## ordered TiTa<sub>0.5</sub>Nb<sub>0.5</sub>Ru<sub>2</sub> in P4/mmm, no. 123
DFT (PBEsol) results
volume: 15 Å³/atom

## Fe2PtPdNi8 in Pm, -1.5% uniaxial strain along [001]
EAM (force field) results
volume: 11 Å³/atom

## ordered Ba<sub>0.5</sub>Ca<sub>0.5</sub>TiO<sub>3</sub> in P4mm, no. 99, +2% [110] uniaxial strain
rigid-ion Morse (force field) results
volume: 12 Å³/atom

## NbO2 in I41/amd, +3% biaxial strain in the (001) plane
DFT (PBE) results
volume: 13 Å³/atom
measured: unstrained NbO2 (I41/a): volume 11.59 Å³/atom (diffraction)